{"formula": "RbNbOBr4", "sg": "C2", "xc": "HSE06 hybrid DFT", "calculated band gap [eV]": 2.87}
{"formula": "Ta4VS8", "sg": "P63/mmc", "xc": "HSE06 hybrid DFT", "calculated band gap [eV]": 0.00}
{"formula": "CaCu2O3", "sg": "Cmmm", "xc": "HSE06 hybrid DFT", "calculated band gap [eV]": 3.01}
{"formula": "MgCu2-type ThRu2", "lab value": "band gap 0 eV (a metal, no gap)", "xc": "r2SCAN meta-GGA", "calculated band gap [eV]": 0.00}
{"formula": "In2ZrBr6", "sg": "P4/mnc", "xc": "HSE06 hybrid DFT", "calculated band gap [eV]": 2.91}
{"formula": "RbNaWS4", "sg": "P21/m", "xc": "HSE06 hybrid DFT", "calculated band gap [eV]": 2.61}
{"formula": "Cs2TeCl4F2", "sg": "I4/mmm", "xc": "HSE06 hybrid DFT", "calculated band gap [eV]": 3.43}
{"formula": "Na6TlBr8", "sg": "Fm-3m", "xc": "HSE06 hybrid DFT", "calculated band gap [eV]": 0.45}
{"formula": "HfRhPdZn", "sg": "F-43m", "xc": "r2SCAN meta-GGA", "calculated band gap [eV]": 0.00}
{"formula": "AuSn4As3", "sg": "R3m", "xc": "HSE06 hybrid DFT", "calculated band gap [eV]": 0.00}
{"formula": "C22H16N2", "sg": "P-1", "xc": "r²SCAN+rVV10", "calculated band gap [eV]": 2.37}
{"formula": "Rb2Pd3P2", "sg": "C2", "xc": "HSE06 hybrid DFT", "calculated band gap [eV]": 0.00}
{"formula": "Ba2LaGaS5", "sg": "P-1", "xc": "HSE06 hybrid DFT", "calculated band gap [eV]": 3.14}
{"formula": "AcMg3Sb3", "sg": "R-3", "xc": "r²SCAN+rVV10", "calculated band gap [eV]": 1.19}
{"formula": "Ca2MnPuO6", "sg": "R-3", "xc": "HSE06 hybrid DFT", "calculated band gap [eV]": 2.37}
{"formula": "Zr4CuSi4", "sg": "C2/m", "xc": "r2SCAN meta-GGA", "calculated band gap [eV]": 0.00}
{"formula": "Ni3VSeS3", "sg": "R3m", "xc": "r2SCAN meta-GGA", "calculated band gap [eV]": 0.00}
{"formula": "Nb5Mo4", "sg": "I4/mmm", "xc": "r2SCAN meta-GGA", "calculated band gap [eV]": 0.00}
{"formula": "La4N2Te3", "sg": "C2/m", "xc": "r²SCAN+rVV10", "calculated band gap [eV]": 1.13}
{"formula": "CaRhAuSi2", "sg": "I-4m2", "xc": "r2SCAN meta-GGA", "calculated band gap [eV]": 0.00}
{"formula": "IrTe6Cl3", "sg": "R-3c", "xc": "r²SCAN+rVV10", "calculated band gap [eV]": 1.27}
{"formula": "CrF5 (chromium pentafluoride)", "sg": "Pbcm", "xc": "HSE06 hybrid DFT", "calculated band gap [eV]": 3.11}
{"formula": "C16H13NO5S2Se", "sg": "P21", "xc": "HSE06 hybrid DFT", "calculated band gap [eV]": 3.72}
{"formula": "C2H6N3O4PS", "sg": "Cc", "xc": "HSE06 hybrid DFT", "calculated band gap [eV]": 4.92}
{"formula": "CaBe2As2", "sg": "P-3m1", "xc": "GW (G0W0@r²SCAN)", "calculated band gap [eV]": 1.72}
{"formula": "Ca2ScAlO", "sg": "P4/mmm", "xc": "r2SCAN meta-GGA", "calculated band gap [eV]": 0.00}
{"formula": "Ba2La2O5", "sg": "Pnma", "xc": "HSE06 hybrid DFT", "calculated band gap [eV]": 3.92}
{"formula": "Ca6GaSi2", "sg": "Immm", "xc": "r2SCAN meta-GGA", "calculated band gap [eV]": 0.00}
{"formula": "Rh2PdSi", "sg": "P4/mmm", "xc": "HSE06 hybrid DFT", "calculated band gap [eV]": 0.00}
{"formula": "Sr3Ir3Zn", "sg": "Cmcm", "xc": "r2SCAN meta-GGA", "calculated band gap [eV]": 0.00}
{"formula": "Sc3Cu2Ge4", "sg": "C2/m", "xc": "r2SCAN meta-GGA", "calculated band gap [eV]": 0.00}
{"formula": "CuGeO3 (copper germanate)", "sg": "P-1", "lab value": "CuGeO3 (orthorhombic chain germanate, Pmma): band gap 3.5 eV (optical absorption)", "xc": "HSE06 hybrid DFT", "calculated band gap [eV]": 3.86}